First-principles data

When MgBa4Si2N6 [Fddd] is calculated with the study of doping limits (r²SCAN, against HSE06's band edges), the n-type doping limit below the conduction-band bottom is -0.15 eV, the p-type doping limit above the valence-band top is 0.53 eV and the lower doping limit is -0.15 eV. We ran r²SCAN on Mn2Ge [P63/mmc] and found that its volume is 14 Å³ per atom. When RhPrBr [P-3m1] is calculated with r²SCAN+D4, the volume is 28 Å³ per atom. When Ti3Sr2O8 [C2/m] is calculated with r²SCAN, of the electrons alone, at long wavelengths, the refractive index is 2.086 and the birefringence is 0.299. We ran HSE06+D3 on SnBeAg2Te4 [I-42m] and found that its net moment is 0.0 μB per atom. We ran r²SCAN on AlGa3Pd9Mn3 [P4/mmm] and found that its density is 9.68 g/cm³, its energy above competing phases is 38 meV/atom, its cohesive energy is 4.27 eV/atom and its states at Fermi level is 0.31 per eV per atom. We ran r²SCANh on ordered MgSe0.0625S0.9375 [I-43m] and found that its net moment is 0.0 μB per atom. When Ba2CaWO6 (I4/m) is measured, the band gap is 3.6 eV (powder, diffuse reflectance). When barium calcium tungstate [I4/m] is calculated with r²SCAN, the calculated least direct gap is 3.35 eV. When Ta7BiO19 [P-6c2] is calculated with HSE, the calculated least direct gap is 4.50 eV, the calculated band gap with spin-orbit coupling is 4.07 eV, the density is 8.82 g/cm³ and the energy above competing phases is -7 meV/atom. We ran r²SCAN on neutral V(C) in MoHfC2 [R3m] and found that its change of the net moment by a vacancy is 1.91 μB. When the (101) face of Rh5Ac7 [C2/m] is calculated with r²SCAN, the surface energy is 0.7 J/m². We ran r²SCAN+rVV10 on CsAsBr4 [P-1] and found that its energy of formation is -1.0 eV per atom. We ran r²SCAN+rVV10 on the (10-10) face of wurtzite cadmium sulphide [P63mc] and found that its surface energy is 0.5 J/m². When the (001) face of famatinite In0.25Ga0.75As is calculated with r²SCAN, the surface energy is 0.9 J/m². When AuBi3Se2 [P-3m1] is calculated with r²SCAN+rVV10, the energy of formation is -0.2 eV per atom. When Zr4RhCu [P4/mmm] is calculated with r²SCAN, the bulk modulus is 125 GPa. When interstitial I in Sn3GeO8 [Immm] is calculated with r²SCAN, against HSE06's band edges, the defect's deepest level, from the nearer band edge is 0.91 eV. When BeCu2Cl4 [I-42m] is calculated with r²SCAN, the energy of formation is -1.0 eV per atom. When Ni47VGe16 [I4/mmm] is calculated with r²SCAN, the largest atomic moment is 1.13 μB, the magnetisation is 0.06 T, the size of the spin polarisation at Fermi level is 7 % and the lead of parallel spins over the best other order is 5 meV per magnetic atom. We ran r²SCAN on Ti2CoRh [P4/mmm] and found that its largest atomic moment is 1.56 μB, its magnetisation is 0.00 T, its size of the spin polarisation at Fermi level is 0.00 % and its lead of parallel spins over the best other order is -12 meV per magnetic atom. We ran r²SCAN on Y15WO32 [Cm] and found that its energy of formation is -3.1 eV per atom. We ran r²SCAN on Tl3Cu2Br6 [I4/mmm] and found that its flatness of the equilibrium shape is 1 and its share of the equilibrium shape on {001} is 12.7 %. When BaAl2O4 [P6322] is calculated with the study of doping limits (r²SCAN, against HSE06's band edges), the n-type doping limit below the conduction-band bottom is -0.33 eV. We ran r²SCAN on Sc4AsS3 [I4/mmm] and found that its density is 3.95 g/cm³, its energy above competing phases is 9 meV/atom, its cohesive energy is 5.47 eV/atom and its states at Fermi level is 0.45 per eV per atom.